Within r2SCAN, SrLi2O2 (P-3m1) is found to have a formation energy of -2.33 eV/atom.
Within r2SCAN+rVV10, La2PCl2 (R-3m) is found to have a formation energy of -2.33 eV/atom.
Within HSE06, Cd2I3 (P-3m1) is found to have a calculated band gap of 2.66 eV.
Within r2SCAN, the (001) surface of silicon after addition of 1 B and 2 Ga (geometry 187787) is found to have an energy from the start of -3.40 eV.
ThNI (P4/nmm) was studied in r2SCAN+D4, where its calculated excess of a free layer's least direct gap over its band gap equals 0.08 eV, its depth of a free layer's highest filled level below the vacuum's equals 6.19 eV, its step in the vacuum level across a free layer equals 0.00 eV, its calculated excess of a free layer's band gap over the crystal's equals 0.05 eV and its net moment of a free layer equals 0 μB per nm².
ScTaN2 (P63/mmc) was studied in HSE06, where its calculated least direct gap equals 0.33 eV.
LuYV2O8 (I-4m2) was studied in r2SCAN, where its density equals 5.25 g/cm³ and its cohesive energy equals 6.65 eV/atom.
CaBaSe2 (R-3m) was studied in r2SCAN+rVV10, where its volume equals 30.7 Å³/atom.
+1.5%-strained Au3Pd/Pd/Pt(111) at 400 °C and 10000 Pa was studied in RPBE, where its lowest exchange energy with the second layer equals 0.31 eV, its barrier of O + H equals 0.72 eV and its barrier of OH + H equals 0.52 eV.
SnPtLi2 (F-43m) was studied in r2SCAN, where its magnetic moment equals 0.00 μB/atom.
Within r2SCAN, TiSr2GeO6 (Fm-3m) is found to have a magnetic moment of 0.00 μB/atom.
GaSb, doped with 10^20.05 cm⁻³ Be, grown at 700 °C with anion share 0.7 and 10^−1 bar of hydrogen, annealed at 400 °C was studied in VASP (PBEsol with hybrid band edges), where its log10 of the holes per cm³ equals 20.05, its acceptor level equals 0.0101 eV, its log10 of the compensating charge per cm³ equals 17.13, its log10 of the solubility per cm³ equals 20.00 and its supersaturation equals 0.0273 eV.
beta-Zn2P2O7 (C2/m) was studied in r2SCAN, where its magnetic moment equals 0.00 μB/atom.
a (013)-oriented PtRhSb surface (Pnma) was studied in RPBE, where its adsorption energy of H by RPBE equals -0.43 eV, its adsorption energy of CH3 by RPBE equals 0.69 eV and its adsorption energy of H less that of CH3 by RPBE equals -1.11 eV.
YBaS2 (P6_3/mmc) was studied in r2SCAN, where its formation energy equals -2.31 eV/atom.
a 0.65-µm-thick AlSb layer doped at 1 × 10¹⁵ cm⁻³ was studied in PBEsol, where its energy above the binaries equals 0.0 meV per atom.
the NV⁻ centre (cap: Ge) in β-SiC with isotope fractions f(¹³C) = 1.3% and f(²⁹Si) = 3.9% was studied in r2SCAN hyperfine tensors in a cluster-correlation expansion, where its Ramsey time T2* equals 0.477 µs and its Hahn-echo time T2 equals 1.50 ms.
Within HSE06, AlGaS3 (C2/m) is found to have a calculated band gap of 2.64 eV.
As measured, ZnK2O2 (Ibam) has a density of 3.45 g/cm³ (single crystal, X-ray density). ZnK2O2 (Ibam) was studied in r2SCAN, where its density equals 3.49 g/cm³, its energy above competing phases equals -18 meV/atom and its cohesive energy equals 3.25 eV/atom.
Within HSE06, Na4SiO4 (P-1) is found to have a calculated band gap of 5.04 eV.
Within r2SCAN, CsSrPd4 (F-43m) is found to have a magnetic moment of 0.00 μB/atom.
Within PBE, In2Ir3Ac (P6/mmm) is found to have a formation energy of -0.27 eV/atom.
Within HSE06, BaMg2BiSb (P3m1) is found to have a calculated least direct gap of 1.51 eV, a density of 5.16 g/cm³ and an energy above competing phases of 2 meV/atom.
a (110)-oriented B2 PtHf surface (Pm-3m) was studied in PBE, where its surface energy equals 1.40 J/m2.
ilmenite SnTiO3 was studied in r2SCAN+rVV10, where its magnetic moment equals 0.00 μB/atom.
In experiments on LuN (Fm-3m), the volume is 13.53 Å³/atom (diffraction). Within r2SCAN, rock salt LuN is found to have a volume of 13.3 Å³/atom.
Measurements on TiN (Fm-3m) find a formation enthalpy of -338 kJ/mol, or -1.75 eV/atom (rock-salt (B1), 293 K). TiN was studied in PBE, where its formation energy equals -1.71 eV/atom.
Within VASP (PBEsol with hybrid band edges), as-grown Si:Ga (Ga concentration 10^19.78 cm⁻³, growth at 1200 °C) is found to have a log10 of the holes per cm³ of 19.78, a log10 of the solubility per cm³ of 20.04 and a supersaturation of -0.148 eV.
Within our DFT code (r2SCAN), a crystal of GaAs with zinc doping of 10^20.44 per cm³, thermally annealed at 550 °C following 1000 °C growth at anion share 0.8 under hydrogen at 10^−1 bar (remark: in holes, at the solubility limit) is found to have a log10 of the doping limit per cm³ of 20.73.
Within a hydrogen-like model (on r2SCAN's band mass), a Be_{B} center in BAs (R3m) is found to have a defect's acceptor level, above the valence-band top of 0.06 eV and a defect's deepest level, from the nearer band edge of 0.06 eV.
Mg2PdAg (Fm-3m) was studied in r2SCAN, where its formation energy equals -0.47 eV/atom.
In the lab, Mg2V2O7 (phase not stated) shows a density of 3.1 g/cm³ (298 K). Mg2V2O7 (C2/m) was studied in r2SCAN+rVV10, where its density equals 3.32 g/cm³, its energy above competing phases equals 17 meV/atom and its cohesive energy equals 5.84 eV/atom.